We ran RPBE on Mg2SSe (P-4m2, tetragonal) and found that its K_0 is 47 GPa. When SnZrCo2H6 (Amm2, orthorhombic) is calculated with PET-OMat-S (machine-learned potential), the lowest zone-centre optic mode frequency (negative when imaginary) is 77.59 1/cm. When VSnS4 (P2/m) is calculated with hybrid DFT (HSE06) (remark: not the ground state), the maximum local spin moment is 1.152 μ_B. When Co2GeS2Se (P21, monoclinic) (+1.2% biaxial strain in the (010) plane) is calculated with PET-OMat-S (machine-learned potential), the energy difference ΔE with respect to the unstrained lattice is 3.895 meV atom⁻¹ and the average in-plane normal stress (+ tensile, − compressive) is 3.482 GPa. We ran PBE+D3(BJ) on Mo2WTaS8 (Pmm2, orthorhombic) and found that its lattice constant a is 3.192 Å, its b lattice parameter is 11.96 Å, its unit-cell parameter c is 5.532 Å, its density ρ is 6.390 g/cm^3, its average nearest-neighbor distance ⟨d_NN⟩ is 2.411 Å and its shortest bond length from S to its first coordination sphere is 2.406 Å. When ZnHgTe2 (P3m1, trigonal) (+1% uniaxial strain along [0001]) is calculated with Stillinger-Weber (force field), the lowest zone-centre optic mode frequency (negative when imaginary) is 45.94 1/cm. When Al2GaAsSb2 (P3m1, trigonal) is calculated with AM05 (remark: doubtful: the gap is so narrow that the bands may be crossed or inverted), the calculated E_g is 0.02 eV. When Cd4TeSe3 (P-43m) is calculated with PBEsol+D3, the ΔH_f is -0.45 eV atom⁻¹. We ran DFT (PBEsol) on Cd2Mg3O5 (Immm, orthorhombic) (+2% biaxial strain in the (001) plane) and found that its average volume per atom is 11.1 Å^3/atom. When MnHfSr2O6 (P4/mmm, tetragonal) is calculated with DFT (PBEsol) (remark: not the ground state), the lattice constant a is 3.988 Å, the unit-cell parameter c is 7.795 Å, the density ρ is 6.758 g/cm^3, the average nearest-neighbor distance ⟨d_NN⟩ is 2.087 Å, the shortest bond length from Hf to its first coordination sphere is 1.994 Å and the maximum first-shell bond length around hafnium is 2.063 Å. When InAl2Sc3N6 (P-1, triclinic) (P-1 order with 36% unlike pairs) is calculated with PBE0, the calculated E_g is 3.26 eV. We ran DFT (PBE) on WTiO4 (P21/c) (-1% uniaxial strain along [100]) and found that its density of electronic states g(E) within roughly 0.4 eV on either side of the Fermi level is 0.556 states/eV per atom, its energy difference ΔE with respect to the unstrained lattice is 0.998 meV atom⁻¹ and its uniaxial stress σ (positive in tension) is -2.189 GPa. We ran DFT (r2SCAN) on Au5Ba (P6/mmm, hexagonal) (remark: without LO-TO splitting) and found that its highest optical phonon frequency at Γ is 163 1/cm. When a sheet of BaGeO2 (on the lattice of PbGeO2) is calculated with WC, the hole effective mass m_h* harmonically averaged over directions is 1.817 m₀. When Ga4Tl4SSe7 (P3m1, trigonal) is calculated with vdW-DF-cx (remark: doubtful: it includes the strain energy of another functional's geometry), the ΔH_f is -0.30 eV atom⁻¹. We ran revTPSS on VO2(R) (+1.2% biaxial strain in the (001) plane) and found that its magnetic moment per atom is 0.33 Bohr magnetons per atom. When NiPdGe2 (Pmn21, orthorhombic) (+3% uniaxial strain along [010]) is calculated with DFT (PBE), the maximum first-shell bond length around nickel is 3.077 Å. We ran DFT (PBEsol) on ZnPd2Ti (Fm-3m, cubic) and found that its lowest zone-centre optic mode frequency (negative when imaginary) is 114.9 1/cm. We ran PBE+U on V3CoNa2O10 (Pm, monoclinic) and found that its ΔH_f is -2.14 eV atom⁻¹. When LiKO (F-43m, cubic) is calculated with DFT (PBE), the average volume per atom is 16.7 Å^3/atom. We ran DFT (r2SCAN) on ZnSnN2 (P21/c) and found that its effective mass of electrons is 0.07 m₀. When ZnMg2O3 (C2/m, monoclinic) (C2/m order with 50% unlike pairs) is calculated with MACE-MPA-0 (machine-learned potential), the average volume per atom is 9.8 Å^3/atom. When AlGa2InS6 (R3, rhombohedral) is calculated with MACE-MPA-0 (machine-learned potential), the G_H is 21.05 GPa, the polycrystalline Young's modulus (Hill) is 57.93 GPa, the C11 is 127.2 GPa, the C12 is 79.85 GPa, the C13 is 42.15 GPa and the C33 is 125.6 GPa. When SbAlP2 (R3m, rhombohedral) is calculated with DFT (LDA) (remark: doubtful: it includes the strain energy of another functional's geometry), the ΔH_f is -0.01 eV atom⁻¹. When BaHF (F-43m, cubic) is calculated with DFT (PBE) (remark: doubtful; without LO-TO splitting), the highest optical phonon frequency at Γ is 655 1/cm. When Ba2SrCaTi4O12 (I4/mmm) (-1% biaxial strain in the (110) plane) is calculated with DFT (PBEsol), the strain perpendicular to the (110) plane is 0.637 %. When WTaSi4 (C2/m, monoclinic) (+3% uniaxial strain along [100]) is calculated with TPSS, the density of electronic states g(E) within roughly 0.2 eV on either side of the Fermi level is 0.252 states/eV per atom. We ran DFT (PBE) on AlAg2Li (P4/mmm, tetragonal) and found that its lattice constant a is 3.214 Å, its unit-cell parameter c is 6.198 Å, its density ρ is 6.476 g/cm^3, its average nearest-neighbor distance ⟨d_NN⟩ is 2.746 Å, its shortest bond length from Li to its first coordination sphere is 2.742 Å and its maximum first-shell bond length around lithium is 2.742 Å. When IrNbSi (Pnma, orthorhombic) is calculated with DFT (LDA) (remark: doubtful: it includes the strain energy of another functional's geometry), the ΔH_f is -0.90 eV atom⁻¹. In experiments on SiO2 (P43212), the volume is 14.40 Å³/atom (338 K, diffraction). We ran non-SCC DFTB (tight binding) on alpha-cristobalite SiO2 (P43212) and found that its average volume per atom is 13.5 Å^3/atom. We ran PBE+D3(BJ) on Sn4SeTe7 (Pm, monoclinic) and found that its density ρ is 6.616 g/cm^3, its average nearest-neighbor distance ⟨d_NN⟩ is 2.938 Å, its lattice constant a is 7.114 Å, its b lattice parameter is 4.241 Å, its unit-cell parameter c is 12.04 Å and its conventional-cell β is 91.11 deg. When Ti2CaBaO6 (Imm2, orthorhombic) is calculated with DFT (PBE) (remark: doubtful), the hole effective mass m_h* harmonically averaged over directions is 1.403 m₀.